Calculated properties

Measurements on unstrained CdS (sphalerite, F-43m) find a band gap of 2.42 eV (298 K). When zinc-blende cadmium sulphide [F-43m, #216] (ε_biax = -1% in the (001) plane) is calculated with PBE, the computed Eg^dir is 1.026 eV.
When hexagonal nickel(II) selenide [P6_3/mmc, #194] (ε_biax = +2% in the (0001) plane) is calculated with PBEsol, the computed Eg is 0.00 eV.
When Zn2ScAl3O8 [Cm, #8] is calculated with PBEsol (remark: doubtful: it includes the strain energy of another functional's geometry), the formation energy per atom is -2.64 eV atom⁻¹.
We ran MACE-MPA-0 (machine-learned potential) on Co4Cu3Al7 [P3m1] (+1.6% uniaxial strain along [11-20], other dimensions held) and found that its E(ε) − E(0) is 1.743 meV atom⁻¹ and its σ (uniaxial, tension positive) is 2.588 GPa.
We ran PBEsol on NiCu2Ti [F-43m] and found that its density of electronic states g(E) within roughly 0.2 eV on either side of the Fermi level is 0.870 states/eV per atom and its average Fermi velocity is 3.225 10⁵ m/s.
When TaPbS2 (P63/mmc) is measured, a = 3.3 Å (hexagonal). We ran PBE on TaPbS2 [P63/mmc] and found that its density is 8.462 g/cm^3, its ⟨dNN⟩ is 2.604 Å, its cell parameter a is 3.373 Å, its unit-cell edge length c is 18.01 Å and its Pb-site bond length averaged over the 2 nearest neighbours is 2.957 Å.
We ran PBE+D3(BJ) on GeSSe [P-3m1] and found that its softest optical mode frequency at q = 0 (negative if unstable) is 28.98 cm⁻¹.
When a free-standing 2D crystal of HfZrBi2Br2 (+0.5% in-plane biaxial strain) is calculated with PBE, the ⟨dNN⟩ is 2.849 Å, the geometric thickness (center to center of the outermost atoms) is 4.270 Å, the minimum first-shell distance around Br is 2.760 Å and the d_max from Br to its first coordination shell is 2.761 Å.
When GaAl2B3N6 [P3m1, #156] is calculated with HSEsol, the computed Eg^dir is 5.154 eV.
When MnHfO3 [R3c, #161] is calculated with LDA (remark: not the ground state), the computed Eg is 1.34 eV.
We ran rSCAN on Ag4FCl3 [P4/mmm, #123] (remark: doubtful: it includes the strain energy of another functional's geometry) and found that its formation energy per atom is -0.74 eV atom⁻¹.
In the lab, InSb (F-43m) shows a shear modulus of 22.1 GPa (isotropic average of measured elastic constants). In the lab, InSb (zincblende, F-43m) shows a Young's modulus of 61.9 GPa (isotropic polycrystal average). We ran vdW-DF-C09 on wurtzite indium(III) antimonide [P6_3mc, #186] (relaxed from Cmc2_1) (remark: doubtful) and found that its VRH shear modulus G is 16.94 GPa, its Hill-averaged Young's modulus is 44.78 GPa, its single-crystal elastic constant C11 is 65.59 GPa, its single-crystal elastic constant C12 is 35.82 GPa, its single-crystal elastic constant C13 is 23.11 GPa and its single-crystal elastic constant C33 is 81.78 GPa.
When SiO2 (amorphous, fused silica) is measured, the band gap is 8.9 eV. We ran LDA on silicon dioxide [C2/c, #15] and found that its computed Eg is 5.64 eV.
When ordered In0.25Ga0.75Se [P3m1, #156] (uniaxially strained by +2.4% along [11-20]) is calculated with PET-OMAD-S+D3(BJ) (machine-learned potential), the E(ε) − E(0) is 2.846 meV atom⁻¹ and the σ (uniaxial, tension positive) is 1.600 GPa.
When ZrVN2 [R-3m, #166] is calculated with r2SCAN, the formation energy per atom is -1.52 eV atom⁻¹.
When SnGeSeTe [Amm2] (-0.75% biaxial strain in the (001) plane) is calculated with SevenNet-l3i5 (machine-learned potential), the E(ε) − E(0) is 1.187 meV atom⁻¹ and the half-trace of the in-plane stress tensor (compression negative) is -0.903 GPa.
We ran HSE06 on Al5B2As7 [R3m] and found that its computed Eg is 1.17 eV.
When La2RuAlO6 [P4/mmm, #123] is calculated with PET-OMat-S (machine-learned potential), the VRH shear modulus G is 59.52 GPa, the Hill-averaged Young's modulus is 161.3 GPa, the single-crystal elastic constant C11 is 314.5 GPa, the single-crystal elastic constant C12 is 157.8 GPa, the single-crystal elastic constant C13 is 91.25 GPa and the single-crystal elastic constant C33 is 361.1 GPa.
When IrSbTe [Pca2_1, #29] is calculated with SCAN (remark: doubtful), the hole effective mass (harmonic mean over directions) is 0.264 m_e.
Experiment gives unstrained CaFe2O4 (Pnma) an ordered moment of 4 μB (for Fe, 4.2 K). When calcium ferrite [Cmcm, #63] (+2% axial strain along [001] at fixed cross-section) is calculated with PBEsol, the density of electronic states g(E) within roughly 0.4 eV on either side of the Fermi level is 0.658 states/eV per atom, the spin polarisation of the electronic states near the Fermi level is -29.72 %, the maximum local spin moment is 3.286 Bohr magnetons and the σ (uniaxial, tension positive) is 4.517 GPa.
We ran r²SCAN+SOC on LaTiAl4 [P6/mmm] and found that its atomic volume is 20.1 Å³ per atom.
We ran PBEsol on AlBN2 [Cm, #8] (+1.6% (100) biaxial strain, out-of-plane dimension fixed) (remark: without LO-TO splitting) and found that its highest phonon wavenumber at q = 0 (without LO–TO splitting) is 1084 cm⁻¹.
When ordered Cd0.8Hg0.2Te [Imm2, #44] is calculated with r2SCAN, the d_max from Cd to its first coordination shell is 2.841 Å.
When LiNbSO [Pmm2, #25] is calculated with PBE, the formation energy per atom is -1.51 eV atom⁻¹.
When H4MgZnO4 [C2/m, #12] (same cell size and shape as H4MgCdO4) is calculated with PBE+D3(BJ) (remark: without LO-TO splitting), the highest phonon wavenumber at q = 0 (without LO–TO splitting) is 3710 cm⁻¹.
Experiment gives In2O3 (Ia-3) a band gap of 2.93 eV (single crystal, photoelectron spectroscopy). When In2O3 [R3m] is calculated with HSE06, the computed Eg is 2.03 eV.
When Fe5Co3B4 [Cm] is calculated with LDA, the cell parameter a is 6.930 Å, the lattice parameter b is 4.093 Å, the unit-cell edge length c is 6.990 Å, the density is 8.365 g/cm^3, the ⟨dNN⟩ is 2.075 Å and the β (conventional cell) is 90.21 degrees.
When orthorhombic chromium monoboride is calculated with vdW-DF-C09, the density of electronic states g(E) within roughly 0.2 eV on either side of the Fermi level is 0.663 states/eV per atom and the average Fermi velocity is 3.404 10⁵ m/s.
We ran PBE on Al2NAs [Pmn2_1, #31] and found that its atomic volume is 15.7 Å³ per atom.
In experiments on unstrained HfSiO4 (amorphous), the band gap is 6.0 eV. We ran HSE06@PBE on hafnium orthosilicate [P-6m2, #187] (-4.5% (0001) biaxial strain, out-of-plane dimension fixed) and found that its computed Eg is 6.31 eV.
We ran HSE06@PBE on SnCN2H5Cl3 [Amm2] and found that its computed Eg^dir is 2.326 eV.
When Pb2ZrSnO6 [P4/mmm, #123] is calculated with GW (G0W0 from PBE), the computed Eg is 2.90 eV.